Calculated properties

[r2SCAN+rVV10 with HSE06 band edges] PbSe(111) on top of TeO₂(110) (remark: this method missed its lab check): conduction band discontinuity ΔE_c (positive if higher in PbSe) = -1.71 eV
[HSE06 + SOC] Bi₃AsSe₃ (space group #11), p-type conduction: Seebeck coefficient α for a doping density of 1e+18/cm³ at 600 K = -14 μV K⁻¹
[r2SCAN] CaPdAu₂ (space group #166): EFG tensor eigenvalue V_zz for Au = -25.1 ×10²¹ V/m², EFG asymmetry parameter η at the Au site = 0.65, absolute value of eQV_zz/h at the gold nucleus = 332 MHz, highest nuclear quadrupole resonance frequency of gold = 177 MHz
[r2SCAN with HSE06 band edges] Sc2(CN2)3 (space group R-3c), interstitial Sc, in equilibrium with the phases into which the crystal would decompose (remark: further charges may be stable): defect formation energy ΔH_D,q (q = +1, E_F = E_V) = 0.07 eV
[r2SCAN] CaMg₂Au₂In₂ (space group #166): EFG tensor eigenvalue V_zz for Au = 18.7 ×10²¹ V/m²
[r2SCAN + SOC] Zn₂MnF₆ (space group #146): magnetocrystalline anisotropy constant = -0.0089 MJ/m³, magnetic anisotropy energy (MAE) = -0.0064 meV per magnetic atom
[r2SCAN+rVV10 with HSE06 band edges] Sr₃TeS₂ (space group #71), gadolinium substituting for strontium, Wyckoff 4i, x = 0, y = 0, z = 0.32, growth conditions giving the defect its lowest formation energy (remark: further charges may be stable): defect formation energy ΔH_D,q (q = +1, E_F = E_V) = -1.72 eV, defect formation energy ΔH_D,q (q = 0, E_F = E_V) = 0.86 eV
[r2SCAN] Sc₃AuAl₂ (space group #123): EFG tensor eigenvalue V_zz for Au = -5.79 ×10²¹ V/m², EFG asymmetry parameter η at the Au site = 0.00, absolute value of eQV_zz/h at the gold nucleus = 76.6 MHz, highest nuclear quadrupole resonance frequency of gold = 38.3 MHz
[r2SCAN + SOC] YCoSn (space group #12): magnetocrystalline anisotropy constant = 0.32 MJ/m³, magnetic anisotropy energy (MAE) = 0.12 meV per magnetic atom
[r2SCAN+U+rVV10] Ni(CO₃)(O₂) (space group #1): elastic stiffness C44 = 9.6 GPa, elastic stiffness C55 = 8.6 GPa, elastic stiffness C66 = 42.2 GPa, elastic stiffness C14 = -3.2 GPa, elastic stiffness C15 = -0.8 GPa, elastic stiffness C16 = -3.8 GPa
[HSE06] AgMg₂InS₄ (space group #121), missing magnesium atom (remark: further charges may be stable): (0/2+) transition level above the valence band = 0.71 eV, (0/2+) transition level below the conduction band = 2.11 eV
[SCAN] rock-salt NaF: C44 = 28.7 GPa, C66 = 28.7 GPa [experimental value: C44 = 28.99 GPa (4.2 K)]
[r2SCAN] TiPd₆Au₂ (space group #12), gold-197 Mössbauer spectra: QS(Au) = -1.08 mm/s, EFG tensor eigenvalue V_zz for Au = -10.2 ×10²¹ V/m², EFG asymmetry parameter η at the Au site = 0.04
[r2SCAN+rVV10] K₂PbHgI₆ (space group #1): EFG tensor eigenvalue V_zz for Hg = 14.3 ×10²¹ V/m², EFG asymmetry parameter η at the Hg site = 0.61, absolute value of eQV_zz/h at the mercury nucleus = 133 MHz, highest nuclear quadrupole resonance frequency of mercury = 70.7 MHz
[r2SCAN] Ni₃Ir (space group #12): bandwidth of hyperbolic dispersion = 0.00 eV
[r2SCAN] OsTe2 (space group Pa-3): EFG tensor eigenvalue V_zz for Os = -11.0 ×10²¹ V/m², EFG asymmetry parameter η at the Os site = 0.00, absolute value of eQV_zz/h at the osmium nucleus = 229 MHz, highest nuclear quadrupole resonance frequency of osmium = 115 MHz
[r2SCAN] IrPt6Zn (space group C2/m): EFG tensor eigenvalue V_zz for Ir = 3.44 ×10²¹ V/m², EFG asymmetry parameter η at the Ir site = 0.96, absolute value of eQV_zz/h at the iridium nucleus = 67.9 MHz, highest nuclear quadrupole resonance frequency of iridium = 38.8 MHz
[r2SCAN] Rb₂PtAuO₄ (space group #38), gold-197 Mössbauer spectra: QS(Au) = 2.27 mm/s, EFG tensor eigenvalue V_zz for Au = 18.8 ×10²¹ V/m²
[r2SCAN + SOC] ScHfFeCo (space group #99): local orbital moment on Sc for spin quantisation along the c axis = 0.002 μ_B
[r2SCAN+rVV10] Cs₄AuI₇ (space group #12), gold-197 Mössbauer spectra: QS(Au) = -2.95 mm/s, EFG tensor eigenvalue V_zz for Au = -27.7 ×10²¹ V/m², EFG asymmetry parameter η at the Au site = 0.16
[r2SCAN with HSE06 band edges] Sr₂V₂O₇ (space group #12), fluorine substituting for oxygen, Wyckoff site 4i, x = 0.37, y = 0, z = 0.71 (remark: further charges may be stable): classical hole capture barrier from the configuration coordinate diagram (initial charge 0) = 1.08 eV
[r2SCAN+U] RbCr(SO₄)₂ (space group #147), at 300 kelvin: median free path of the heat carriers = 5.9 nm, median lifetime of the phonons responsible for heat conduction = 2.3 ps
[r2SCAN with HSE06 band edges] Ag₂GeO₃ (space group #19), silver interstitial, at the chemical potentials of the host's decomposition phases: defect formation energy ΔH_D,q (q = +1, E_F = E_V) = 0.32 eV
[r2SCAN+rVV10] La7TcCl12 (space group R-3): m_e* in the ab plane = 47 m_0, c-axis electron effective mass = 0.85 m_0
[r2SCAN+U+rVV10] TiF2 (space group Pc): Ti 3d orbital occupancy per atom = 2.5, band center ε_3d − E_VBM of occupied Ti states = -2.09 eV, F 2p orbital occupancy per atom = 5.6, band center ε_2p − E_VBM of occupied F states = -7.03 eV
[HSE06] Ra2ScCmO6 (space group Fm-3m): theoretical E_gap = 0.1 eV
[r2SCAN with HSE06's shift] amorphous Si11Sb7Te55Se27 (remark: a learned potential made the glass; this method missed its lab check): n(1550 nm) = 3.563
[r2SCAN + SOC] V₂Pd₃Pt (space group #25): Pt orbital moment for magnetization along [0.65 1 0] = 0.016 μ_B
[r2SCAN+U] GeVO4 (space group I-4), at 300 K: lattice contribution to the thermal conductivity parallel to a = 6.3 W/(m·K), κ_ph ∥ b = 6.3 W/(m·K), lattice thermal conductivity along the c axis = 4.2 W/(m·K)
[r2SCAN+rVV10 shifted to the HSE06 gap] ordered ZrI₂.₅Cl₀.₅ (space group #38): refractive index n (λ = 589 nm) = 1.90
[r2SCAN] Zr₂AuAl (space group #47), gold-197 Mössbauer spectra: QS(Au) = -2.30 mm/s, EFG tensor eigenvalue V_zz for Au = -19.0 ×10²¹ V/m², EFG asymmetry parameter η at the Au site = 0.95
[r2SCAN] NaLiHgO₂ (space group #156): EFG tensor eigenvalue V_zz for Hg = -23.6 ×10²¹ V/m², EFG asymmetry parameter η at the Hg site = 0.00, absolute value of eQV_zz/h at the mercury nucleus = 221 MHz, highest nuclear quadrupole resonance frequency of mercury = 111 MHz